At the DFT-LDA level, ScSbSe$_{2}$Te in No. 160 shows a bulk modulus B of 40 GPa.
According to PBE+D3(BJ), WMoS2Se2 in P3m1 (+2.4% shear strain between [11-20] and [0001]) has a mean distance to the closest neighbouring atom of 2.456 angstrom, a shortest W–X distance (X in the first shell) of 2.411 angstrom and a longest W–X distance (X = first-shell neighbor) of 2.531 angstrom.
At the r2SCAN meta-GGA level, Mn$_{3}$PtC in No. 115 shows a mean density of states in a window of roughly ±0.4 eV centred on E$_{F}$ of 0.415 states/eV per atom and a maximum local spin moment of 3.534 μB.
At the r2SCAN meta-GGA level, B1 LiCl (at 1.5 GPa) shows a cell length a of 5.025 angstrom, a crystallographic density D$_{x}$ of 2.219 g/cm3, a mean distance to the closest neighbouring atom of 2.513 angstrom, a shortest Li–X distance (X in the first shell) of 2.513 angstrom, a longest Li–X distance (X = first-shell neighbor) of 2.513 angstrom and a ΔV/V$_{0}$ of -3.839 %. As measured, LiCl (Fm-3m) at ambient pressure has a = 5.14 Å (298 K). As measured, LiCl (NaCl structure, Fm-3m) at ambient pressure has a density of 2.074 g/cm³.
According to DFT (PBE), Mg$_{2}$ZnO$_{3}$ in No. 164 has a lowest optical-branch frequency at the BZ center (negative for an imaginary mode) of 130.5 cm^-1.
At the DFT-LDA level, LiPdCu in Imma (remark: doubtful: it includes the strain energy of another functional's geometry) shows a ΔH$_{f}$ of -0.16 eV/atom.
According to DFT (PBE), Ta$_{4}$VC$_{5}$ in No. 166 (+2% biaxial strain in the (0001) plane) has a cell length a of 3.199 angstrom, a lattice parameter c of 37.52 angstrom, a crystallographic density D$_{x}$ of 12.50 g/cm3, a mean distance to the closest neighbouring atom of 2.219 angstrom, a shortest V–X distance (X in the first shell) of 2.178 angstrom and a longest V–X distance (X = first-shell neighbor) of 2.178 angstrom.
At the PBEsol0 level, FeSi-type OsSi in No. 198 shows a calculated energy band gap of 1.86 eV. Experimentally, it has a band gap of 0.34 eV (direct).
According to AM05, an isolated sheet of MoS$_{2}$ (+1.6% biaxial strain in its plane) has a lowest optical-branch frequency at the BZ center (negative for an imaginary mode) of 282.6 cm^-1.
According to PET-OMat-S (machine-learned potential), BiCuSeO in P4/nmm (-2% biaxial strain in the (110) plane) has a cell volume per atom of 17.3 A^3/atom.
At the WC level, BeCd$_{2}$HgTe$_{4}$ in No. 25 shows an orientationally averaged effective hole mass (harmonic average) of 0.159 m₀.
At the DFT (PBEsol) level, NaInO2 in R-3m shows a crystallographic density D$_{x}$ of 5.659 g/cm3, a mean distance to the closest neighbouring atom of 2.267 angstrom, a cell length a of 3.245 angstrom, a lattice parameter c of 16.39 angstrom and a mean distance between the indium site and the 6 closest atoms of 2.210 angstrom. Experimentally, it has a = 3.235 Å (rhombohedral delafossite, hexagonal setting).
According to DFT (PBEsol), Tl2SiBrI5 in I4mm has a ΔH$_{f}$ of -0.62 eV/atom.
According to r2SCAN meta-GGA, a nanosheet of Cd2AsBr (in-plane uniaxial ε = +2.4%, ⊥ shortest lattice translation, other dimensions kept constant) (remark: doubtful) has an EA of 4.46 eV.
According to DFT (PBE), HfZr3O8 in Pmm2 (+6.75% shear strain between [100] and [010]) (remark: doubtful) has an orientationally averaged effective hole mass (harmonic average) of 1.226 m₀.
According to HSE06@PBE, α-Si$_{3}$N$_{4}$ (-2.4% biaxial strain in the (10-10) plane) has a calculated energy band gap of 5.83 eV. Measurements on unstrained Si3N4 (P31c) find an optical gap of 5.6 eV (powder, diffuse reflectance edge).